Formula & Symmetry & Case & Method & Remark & Result & measured \\
\hline
MnSb$_4$Se$_7$ & C2/m & two-up, one-down spin sequence & LDA+U & doubtful & energy relative to the ferromagnetically initialized state -0.466 meV per Mn atom & - \\
Ti$_2$RhAl$_5$ & C2/m & - & HSE06 & - & lowest optical phonon frequency at Γ (imaginary shown as negative) -77.91 cm^-1 & - \\
Mg6SSeTe4 & No. 156 & - & PBEsol & - & m$_e$* 0.23 m₀ & - \\
Mg2YTaO6 & R3 & - & PBEsol & - & elastic stiffness constant C$_{33}$ 221.8 GPa; elastic stiffness constant C$_{44}$ 78.29 GPa; Poisson's ratio (Hill) 0.276; longitudinal wave velocity of the polycrystalline aggregate 6.475 km s⁻¹; polycrystalline shear wave velocity 3.603 km s⁻¹; Debye temperature (elastic) 528.2 K & - \\
tetragonal CsPbBr$_3$ & - & - & PBEsol & - & m$_e$* 0.21 m₀ & - \\
AlB2-type NbB$_2$ & P6/mmm & - & r2SCAN & - & cell volume per atom 9.2 Å3/atom & - \\
AuHgGa$_2$ & Cmcm & - & r2SCAN & - & mass density 11.34 g/cm³; mean NN distance 2.737 Å; unit-cell parameter a 3.990 Å; unit-cell parameter b 9.857 Å; c 7.995 Å; average of the 13 shortest interatomic distances from the Hg site 3.159 Å & - \\
Zn$_7$Se$_6$Te & R3m & - & HSE06 & - & theoretical smallest direct gap 1.428 eV & - \\
NbRh & P4/mmm & - & TM & - & formation energy -0.42 eV/atom & - \\
Ga2Ge2O7 & C2/c & - & r2SCAN & - & average of the 5 shortest interatomic distances from the Ga site 1.924 Å & - \\
Ta3Mo5 & P4/mmm & - & HSE12s & - & elastic stiffness constant C$_{33}$ 438.8 GPa; elastic stiffness constant C$_{44}$ 74.05 GPa; Poisson's ratio (Hill) 0.326; longitudinal wave velocity of the polycrystalline aggregate 5.522 km s⁻¹; polycrystalline shear wave velocity 2.808 km s⁻¹; Debye temperature (elastic) 370.3 K & - \\
MnFeZn$_2$ & I4/mmm & under 3 GPa pressure & PBEsol & - & elastic stiffness constant C$_{12}$ 132.7 GPa; elastic stiffness constant C$_{13}$ 133.8 GPa; elastic stiffness constant C$_{33}$ 203.8 GPa; elastic stiffness constant C$_{44}$ 125.0 GPa; highest spin moment of any atom 2.874 μ_B; Poisson's ratio (Hill) 0.295 & - \\
TaV$_6$ & I4/mmm & - & PBEsol & - & incompressibility 198 GPa & - \\
CaMg3Ti4N8 & P1 & - & r2SCAN & - & mass density 3.349 g/cm³; mean NN distance 1.970 Å; unit-cell parameter a 5.106 Å; unit-cell parameter b 5.840 Å; c 6.926 Å; average of the 4 shortest interatomic distances from the Ca site 2.325 Å & - \\
MnCoLi$_2$ & P4/mmm & - & PBEsol+DMFT & - & largest paramagnetic-state d-shell local moment at long times 3.197 μ_B; maximum equal-time d-shell moment 3.407 μ_B & - \\
YAgSSe & P2$_1$ & under 4 GPa pressure & HSE06 & - & theoretical smallest direct gap 1.895 eV & - \\
Ta4B3P & R-3m & - & PET-MAD-S 1.6 (machine-learned potential) & - & G$_H$ 143.6 GPa; modulus of elasticity (Hill average) 353.6 GPa; elastic stiffness constant C$_{11}$ 406.9 GPa; elastic stiffness constant C$_{12}$ 108.7 GPa; elastic stiffness constant C$_{13}$ 148.9 GPa; elastic stiffness constant C$_{33}$ 348.4 GPa & - \\
Y$_2$AuMg & Fm$\bar{3}$m & (111) biaxial strain, ε = +2% & HSE06 & - & theoretical bandgap 0.00 eV & - \\
ordered Mg$_{0.5}$Hg$_{0.5}$Se & P$\bar{6}$m2 & - & PET-MAD-S 1.6 (machine-learned potential) & - & formation energy -0.75 eV/atom & - \\
BaPbTa$_2$O$_6$ & P4/mmm & (001) biaxial strain, ε = -2% & v2-sregTM & - & near-Fermi-level density of states (DOS, window half-width ≈ 0.2 eV) 0.324 states/eV per atom & - \\
YLuO$_3$ & R$\bar{3}$c & - & HSE06 & - & theoretical smallest direct gap 4.840 eV & - \\
Pd$_2$S$_3$ & R$\bar{3}$ & - & PET-OMAD-S (machine-learned potential) & without LO-TO splitting & top zone-centre optical mode 334 cm^-1 & - \\
Pb$_2$CoTeO$_6$ & R$\bar{3}$ & under uniaxial strain of +3.6% in the [0001] direction, other dimensions fixed & HSE06 & - & magnetic moment per atom 0.30 μB/atom & - \\
Ni$_2$GeS$_4$ & Fd$\bar{3}$m & (001) biaxial strain, ε = -1.5% & r²SCAN+SOC & - & near-Fermi-level density of states (DOS, window half-width ≈ 0.4 eV) 0.693 states/eV per atom; energy difference ΔE with respect to the unstrained lattice 0.954 meV atom⁻¹; average of the two in-plane principal stresses (tension taken as positive) -0.484 GPa & - \\
TiIr & P4/mmm & - & r2SCAN & - & unit-cell parameter a 2.920 Å; c 3.488 Å; mass density 13.41 g/cm³; mean NN distance 2.703 Å; minimum first-shell coordination distance d$_{min}$ of Ir 2.703 Å; first-shell Ir bond distance (max.) 2.920 Å & a = 2.925, c = 3.446 Å (diffraction) \\
C$_6$H$_5$FN$_2$ & P$\bar{1}$ & under 6 GPa pressure & rVV10 & - & cell volume per atom 8.0 Å3/atom & - \\
RuCuAl$_2$ & P4/mmm & - & PBEsol & - & near-Fermi-level density of states (DOS, window half-width ≈ 0.2 eV) 0.302 states/eV per atom; average electron speed at the Fermi level 6.515 10⁵ m/s; G$_H$ 90.94 GPa; modulus of elasticity (Hill average) 231.7 GPa; elastic stiffness constant C$_{11}$ 267.6 GPa; elastic stiffness constant C$_{12}$ 125.9 GPa & - \\
GeH3BCl5PSi & P21/m & at 1 GPa & r²SCAN+D3(BJ) & - & theoretical smallest direct gap 3.155 eV & - \\
ordered Cd$_2$Ge$_{0.5}$Si$_{0.5}$O$_4$ & P2/m & (010) biaxial strain, ε = +2.4% & MGGAC & - & m$_e$* 0.21 m₀ & - \\
YAu$_4$Ag$_2$ & I4/mmm & ε$_{biax}$ = +2% in the (001) plane, all other strains zero & PBEsol & - & theoretical bandgap 0.00 eV & - \\
γ-MgH2 & Pbcn & +0.8% uniaxial strain along [010] & r²SCAN+D4 & - & cell volume per atom 9.7 Å3/atom & unstrained MgH2 (P42/mnm): volume = 10.27 Å³/atom (diffraction) \\
SrSn2Te3 & P-3m1 & - & rVV10+SOC & - & elastic stiffness constant C$_{13}$ 29.55 GPa; elastic stiffness constant C$_{33}$ 58.06 GPa; elastic stiffness constant C$_{44}$ 35.05 GPa; Poisson's ratio (Hill) 0.254; longitudinal wave velocity of the polycrystalline aggregate 3.510 km s⁻¹; polycrystalline shear wave velocity 2.015 km s⁻¹ & - \\